Calculated properties

CdCl2 (R-3m, No. 166) by r²SCAN+rVV10 → mean atomic volume 24.6 Å³ per atom; vs observed: volume = 24.94 Å³/atom (diffraction)
CdS (P3_221, No. 154) by r²SCAN+rVV10 (remark: doubtful) → mean atomic volume 20.1 Å³ per atom; vs observed: CdS (F-43m): volume = 24.81 Å³/atom (diffraction)
GaO6Pb2V (P4/mmm, No. 123) by GGA-PBEsol → mean atomic volume 11.6 Å³ per atom
RuTi (P4/nmm, No. 129) by PET-OMat-S (machine-learned potential) → mean atomic volume 15.1 Å³ per atom; vs observed: RuTi (Pm-3m): volume = 14.47 Å³/atom (diffraction)
PtNi3SiGe3 (Pm) by MACE-MPA-0 (machine-learned potential) → mean atomic volume 14.1 Å³ per atom
SSe (P1, No. 1), ordering with P1 symmetry, 67% of pairs unlike by PBEsol+D3 → mean atomic volume 21.9 Å³ per atom
Cl2MoP2Re (P-6m2, No. 187), P = 4 GPa by LDA → mean atomic volume 15.3 Å³ per atom
GeHfS8Zr2 (P-4m2, No. 115) by GGA-PBE → mean atomic volume 20.7 Å³ per atom